First-principles data

FeNb$_4$Te$_4$ in P4/mcc, No. 124, double counting: fixed, bands: pbesol, kelvin: 600 by PBEsol+DMFT at 600 K with a fixed double counting, paramagnetic -> PM-state E$_{gap}$ (DMFT) 0.0 eV, effective mass enhancement from dynamical mean-field theory 1.50, linear specific-heat coefficient γ (DMFT, per f.u.) 32.7 mJ/(mol K²), max. long-lived local moment m$_z$ (DMFT, PM phase) 0.70 Bohr magnetons, maximum DMFT instantaneous local moment √⟨m_z²⟩ 1.91 Bohr magnetons
Ti$_2$MoFe$_6$ in I4$_1$/amd, No. 141, double counting: fixed, bands: pbesol, kelvin: 600 by PBEsol+DMFT at 600 K with a fixed double counting, paramagnetic -> PM-state E$_{gap}$ (DMFT) 0.0 eV, effective mass enhancement from dynamical mean-field theory 2.11, linear specific-heat coefficient γ (DMFT, per f.u.) 85.0 mJ/(mol K²), max. long-lived local moment m$_z$ (DMFT, PM phase) 0.93 Bohr magnetons, maximum DMFT instantaneous local moment √⟨m_z²⟩ 2.03 Bohr magnetons
Nb$_4$CrC$_4$ in I4/m, No. 87, double counting: fixed, bands: pbesol, kelvin: 600 by PBEsol+DMFT at 600 K with a fixed double counting, paramagnetic -> PM-state E$_{gap}$ (DMFT) 0.0 eV, effective mass enhancement from dynamical mean-field theory 1.46, linear specific-heat coefficient γ (DMFT, per f.u.) 14.1 mJ/(mol K²), max. long-lived local moment m$_z$ (DMFT, PM phase) 0.66 Bohr magnetons, maximum DMFT instantaneous local moment √⟨m_z²⟩ 2.10 Bohr magnetons
Nb$_2$VTeSe$_8$ in P2$_1$/m, No. 11, double counting: fixed, bands: pbesol, kelvin: 600 by PBEsol+DMFT at 600 K with a fixed double counting, paramagnetic -> PM-state E$_{gap}$ (DMFT) 0.0 eV, effective mass enhancement from dynamical mean-field theory 2.07, linear specific-heat coefficient γ (DMFT, per f.u.) 26.9 mJ/(mol K²), max. long-lived local moment m$_z$ (DMFT, PM phase) 1.07 Bohr magnetons, maximum DMFT instantaneous local moment √⟨m_z²⟩ 2.00 Bohr magnetons
Fe$_3$Al$_4$Si in C2/c, No. 15, double counting: fixed, bands: pbesol, kelvin: 600 by PBEsol+DMFT at 600 K with a fixed double counting, paramagnetic -> PM-state E$_{gap}$ (DMFT) 0.0 eV, effective mass enhancement from dynamical mean-field theory 2.25, linear specific-heat coefficient γ (DMFT, per f.u.) 46.6 mJ/(mol K²), max. long-lived local moment m$_z$ (DMFT, PM phase) 0.97 Bohr magnetons, maximum DMFT instantaneous local moment √⟨m_z²⟩ 1.85 Bohr magnetons
Ti4Fe3Zn5 in P-6m2, double counting: fixed, bands: r2scan, kelvin: 600 by r2SCAN+DMFT at 600 K with a fixed double counting, paramagnetic -> PM-state E$_{gap}$ (DMFT) 0.0 eV, max. long-lived local moment m$_z$ (DMFT, PM phase) 0.76 Bohr magnetons, maximum DMFT instantaneous local moment √⟨m_z²⟩ 1.88 Bohr magnetons
Co$_4$NiIr$_5$ in P2/c, No. 13, double counting: fixed, bands: pbesol, kelvin: 600 by PBEsol+DMFT at 600 K with a fixed double counting, paramagnetic -> PM-state E$_{gap}$ (DMFT) 0.0 eV, effective mass enhancement from dynamical mean-field theory 1.93, linear specific-heat coefficient γ (DMFT, per f.u.) 102.8 mJ/(mol K²), max. long-lived local moment m$_z$ (DMFT, PM phase) 0.85 Bohr magnetons, maximum DMFT instantaneous local moment √⟨m_z²⟩ 1.66 Bohr magnetons
TaFe$_2$B$_4$ in Immm, No. 71, double counting: fixed, kelvin: 600 by r2SCAN+DMFT at 600 K with a fixed double counting, paramagnetic -> PM-state E$_{gap}$ (DMFT) 0.0 eV
Ni$_2$Pd$_7$Te in C2/m, No. 12, double counting: fixed, bands: pbesol, kelvin: 600 by PBEsol+DMFT at 600 K with a fixed double counting, paramagnetic -> PM-state E$_{gap}$ (DMFT) 0.0 eV, effective mass enhancement from dynamical mean-field theory 1.60, linear specific-heat coefficient γ (DMFT, per f.u.) 32.2 mJ/(mol K²), max. long-lived local moment m$_z$ (DMFT, PM phase) 0.90 Bohr magnetons, maximum DMFT instantaneous local moment √⟨m_z²⟩ 1.05 Bohr magnetons
Cr$_3$TaSe$_8$ in P6$_3$/mmc, No. 194, double counting: fixed, bands: pbesol, kelvin: 600 by PBEsol+DMFT at 600 K with a fixed double counting, paramagnetic -> PM-state E$_{gap}$ (DMFT) 0.0 eV, effective mass enhancement from dynamical mean-field theory 3.29, linear specific-heat coefficient γ (DMFT, per f.u.) 46.5 mJ/(mol K²), local magnetic moment at long times in dynamical mean-field theory 1.44 Bohr magnetons, maximum DMFT instantaneous local moment √⟨m_z²⟩ 2.47 Bohr magnetons
Cr4Pd in I4/m, double counting: fixed, bands: pbesol, kelvin: 600 by PBEsol+DMFT at 600 K with a fixed double counting, paramagnetic -> PM-state E$_{gap}$ (DMFT) 0.0 eV, effective mass enhancement from dynamical mean-field theory 1.40, linear specific-heat coefficient γ (DMFT, per f.u.) 26.5 mJ/(mol K²), max. long-lived local moment m$_z$ (DMFT, PM phase) 0.41 Bohr magnetons, maximum DMFT instantaneous local moment √⟨m_z²⟩ 2.07 Bohr magnetons
Mo$_2$Mn$_4$Al$_3$C$_3$ in Cmcm, No. 63, j: 0.72, double counting: fixed, bands: r2scan, kelvin: 600 by r2SCAN+DMFT at 600 K with J = 0.72 eV and a fixed double counting, paramagnetic -> PM-state E$_{gap}$ (DMFT) 0.0 eV, max. long-lived local moment m$_z$ (DMFT, PM phase) 0.82 Bohr magnetons, maximum DMFT instantaneous local moment √⟨m_z²⟩ 2.10 Bohr magnetons
ZrCo$_5$Rh$_4$ in P4/m, No. 83, double counting: fixed, bands: r2scan, kelvin: 600 by r2SCAN+DMFT at 600 K with a fixed double counting, paramagnetic -> PM-state E$_{gap}$ (DMFT) 0.0 eV, max. long-lived local moment m$_z$ (DMFT, PM phase) 0.81 Bohr magnetons, maximum DMFT instantaneous local moment √⟨m_z²⟩ 1.64 Bohr magnetons
VPd$_5$ in Cmmm, No. 65, double counting: fixed, bands: pbesol, kelvin: 600 by PBEsol+DMFT at 600 K with a fixed double counting, paramagnetic -> PM-state E$_{gap}$ (DMFT) 0.0 eV, effective mass enhancement from dynamical mean-field theory 1.48, linear specific-heat coefficient γ (DMFT, per f.u.) 24.9 mJ/(mol K²), max. long-lived local moment m$_z$ (DMFT, PM phase) 0.86 Bohr magnetons, maximum DMFT instantaneous local moment √⟨m_z²⟩ 2.06 Bohr magnetons
LuCrCoSi2 in P4/nmm, double counting: fixed, bands: pbesol, kelvin: 600 by PBEsol+DMFT at 600 K with a fixed double counting, paramagnetic -> PM-state E$_{gap}$ (DMFT) 0.0 eV, effective mass enhancement from dynamical mean-field theory 2.66, linear specific-heat coefficient γ (DMFT, per f.u.) 31.1 mJ/(mol K²), local magnetic moment at long times in dynamical mean-field theory 1.53 Bohr magnetons, instantaneous local moment from dynamical mean-field theory 2.52 Bohr magnetons
Ti$_{11}$Co$_2$NiC$_{11}$ in P4/mmm, No. 123, j: 0.75, double counting: fixed, bands: pbesol, kelvin: 600 by PBEsol+DMFT at 600 K with J = 0.75 eV and a fixed double counting, paramagnetic -> PM-state E$_{gap}$ (DMFT) 0.0 eV, effective mass enhancement from dynamical mean-field theory 2.20, linear specific-heat coefficient γ (DMFT, per f.u.) 85.7 mJ/(mol K²), max. long-lived local moment m$_z$ (DMFT, PM phase) 0.91 Bohr magnetons, maximum DMFT instantaneous local moment √⟨m_z²⟩ 1.57 Bohr magnetons
Co3Ga in P63/mmc, double counting: fixed, bands: pbesol, kelvin: 600 by PBEsol+DMFT at 600 K with a fixed double counting, paramagnetic -> PM-state E$_{gap}$ (DMFT) 0.0 eV, effective mass enhancement from dynamical mean-field theory 2.18, linear specific-heat coefficient γ (DMFT, per f.u.) 46.4 mJ/(mol K²), max. long-lived local moment m$_z$ (DMFT, PM phase) 0.70 Bohr magnetons, maximum DMFT instantaneous local moment √⟨m_z²⟩ 1.56 Bohr magnetons
YFeSi2 in Cmcm, double counting: fixed, bands: r2scan, kelvin: 600 by r2SCAN+DMFT at 600 K with a fixed double counting, paramagnetic -> PM-state E$_{gap}$ (DMFT) 0.0 eV, effective mass enhancement from dynamical mean-field theory 1.27, linear specific-heat coefficient γ (DMFT, per f.u.) 6.5 mJ/(mol K²), max. long-lived local moment m$_z$ (DMFT, PM phase) 0.26 Bohr magnetons, maximum DMFT instantaneous local moment √⟨m_z²⟩ 1.63 Bohr magnetons
Ti$_2$NbC$_3$ in Pnma, No. 62 by r2SCAN+DMFT at 600 K with a fixed double counting, paramagnetic -> PM-state E$_{gap}$ (DMFT) 0.0 eV, effective mass enhancement from dynamical mean-field theory 1.06, linear specific-heat coefficient γ (DMFT, per f.u.) 3.4 mJ/(mol K²), maximum DMFT instantaneous local moment √⟨m_z²⟩ 1.63 Bohr magnetons, max. long-lived local moment m$_z$ (DMFT, PM phase) 0.07 Bohr magnetons
FeRu2RhAl5 in Cmcm, double counting: fixed, bands: r2scan, kelvin: 600 by r2SCAN+DMFT at 600 K with a fixed double counting, paramagnetic -> PM-state E$_{gap}$ (DMFT) 0.0 eV, effective mass enhancement from dynamical mean-field theory 1.50, linear specific-heat coefficient γ (DMFT, per f.u.) 13.7 mJ/(mol K²), max. long-lived local moment m$_z$ (DMFT, PM phase) 0.60 Bohr magnetons, maximum DMFT instantaneous local moment √⟨m_z²⟩ 1.70 Bohr magnetons
Cu$_3$FeGaRh$_3$O$_9$ in P3m1, No. 156, double counting: following, bands: pbesol, kelvin: 600 by PBEsol+DMFT at 600 K, paramagnetic -> PM-state E$_{gap}$ (DMFT) 1.5 eV, max. long-lived local moment m$_z$ (DMFT, PM phase) 4.59 Bohr magnetons, maximum DMFT instantaneous local moment √⟨m_z²⟩ 4.63 Bohr magnetons
TiFeZn$_2$ in F$\bar{4}$3m, No. 216, double counting: fixed, bands: r2scan, kelvin: 600 by r2SCAN+DMFT at 600 K with a fixed double counting, paramagnetic -> PM-state E$_{gap}$ (DMFT) 0.0 eV, max. long-lived local moment m$_z$ (DMFT, PM phase) 1.07 Bohr magnetons, maximum DMFT instantaneous local moment √⟨m_z²⟩ 1.89 Bohr magnetons
VS$_2$ in I$\bar{4}$m2, No. 119, double counting: fixed, bands: r2scan, kelvin: 600 by r2SCAN+DMFT at 600 K with a fixed double counting, paramagnetic -> PM-state E$_{gap}$ (DMFT) 0.0 eV, max. long-lived local moment m$_z$ (DMFT, PM phase) 0.47 Bohr magnetons, maximum DMFT instantaneous local moment √⟨m_z²⟩ 1.81 Bohr magnetons
HfPd$_6$Ga in P4/mmm, No. 123 by PBEsol+DMFT at 600 K with a fixed double counting, paramagnetic -> PM-state E$_{gap}$ (DMFT) 0.0 eV, effective mass enhancement from dynamical mean-field theory 1.02, linear specific-heat coefficient γ (DMFT, per f.u.) 3.1 mJ/(mol K²), maximum DMFT instantaneous local moment √⟨m_z²⟩ 0.70 Bohr magnetons, max. long-lived local moment m$_z$ (DMFT, PM phase) 0.01 Bohr magnetons
CoPdSi in P$\bar{6}$2m, No. 189, double counting: fixed, bands: pbesol, kelvin: 600 by PBEsol+DMFT at 600 K with a fixed double counting, paramagnetic -> PM-state E$_{gap}$ (DMFT) 0.0 eV, effective mass enhancement from dynamical mean-field theory 1.70, linear specific-heat coefficient γ (DMFT, per f.u.) 14.6 mJ/(mol K²), max. long-lived local moment m$_z$ (DMFT, PM phase) 0.49 Bohr magnetons, maximum DMFT instantaneous local moment √⟨m_z²⟩ 1.40 Bohr magnetons
Nb10V14GaSn7H2 in Cmmm, double counting: fixed, bands: pbesol, kelvin: 600 by PBEsol+DMFT at 600 K with a fixed double counting, paramagnetic -> PM-state E$_{gap}$ (DMFT) 0.0 eV, effective mass enhancement from dynamical mean-field theory 1.33, linear specific-heat coefficient γ (DMFT, per f.u.) 131.3 mJ/(mol K²), max. long-lived local moment m$_z$ (DMFT, PM phase) 0.54 Bohr magnetons, maximum DMFT instantaneous local moment √⟨m_z²⟩ 2.01 Bohr magnetons
Ti2TaFe4Ru2Ge3 in I4/mmm, double counting: fixed, bands: r2scan, kelvin: 600 by r2SCAN+DMFT at 600 K with a fixed double counting, paramagnetic -> PM-state E$_{gap}$ (DMFT) 0.0 eV, max. long-lived local moment m$_z$ (DMFT, PM phase) 0.41 Bohr magnetons, maximum DMFT instantaneous local moment √⟨m_z²⟩ 1.65 Bohr magnetons
Zr$_2$WMn$_2$Fe in Cmcm, No. 63, double counting: fixed, bands: r2scan, kelvin: 600 by r2SCAN+DMFT at 600 K with a fixed double counting, paramagnetic -> PM-state E$_{gap}$ (DMFT) 0.0 eV, max. long-lived local moment m$_z$ (DMFT, PM phase) 1.20 Bohr magnetons, maximum DMFT instantaneous local moment √⟨m_z²⟩ 2.36 Bohr magnetons
TiW$_3$Mn$_4$ in P$\bar{4}$m2, No. 115, double counting: fixed, bands: r2scan, kelvin: 600 by r2SCAN+DMFT at 600 K with a fixed double counting, paramagnetic -> PM-state E$_{gap}$ (DMFT) 0.0 eV, max. long-lived local moment m$_z$ (DMFT, PM phase) 1.41 Bohr magnetons
Mg$_2$FePdGe$_2$ in P4/nmm, No. 129, double counting: fixed, kelvin: 600 by PBEsol+DMFT at 600 K with a fixed double counting, paramagnetic -> PM-state E$_{gap}$ (DMFT) 0.0 eV, effective mass enhancement from dynamical mean-field theory 3.00, linear specific-heat coefficient γ (DMFT, per f.u.) 37.3 mJ/(mol K²), max. long-lived local moment m$_z$ (DMFT, PM phase) 1.64 Bohr magnetons, maximum DMFT instantaneous local moment √⟨m_z²⟩ 2.26 Bohr magnetons
CrB$_2$ in P6$_3$/mmc, No. 194, double counting: fixed, bands: r2scan, kelvin: 600 by r2SCAN+DMFT at 600 K with a fixed double counting, paramagnetic -> PM-state E$_{gap}$ (DMFT) 0.0 eV, max. long-lived local moment m$_z$ (DMFT, PM phase) 0.75 Bohr magnetons, maximum DMFT instantaneous local moment √⟨m_z²⟩ 2.06 Bohr magnetons [experimental value: CrB2 (P6/mmm): band gap = 0 eV (a metal, no gap)]
ThMnSiH in P4/nmm, No. 129, double counting: fixed, bands: pbesol, kelvin: 600 by PBEsol+DMFT at 600 K with a fixed double counting, paramagnetic -> PM-state E$_{gap}$ (DMFT) 0.0 eV, max. long-lived local moment m$_z$ (DMFT, PM phase) 2.40 Bohr magnetons, maximum DMFT instantaneous local moment √⟨m_z²⟩ 2.88 Bohr magnetons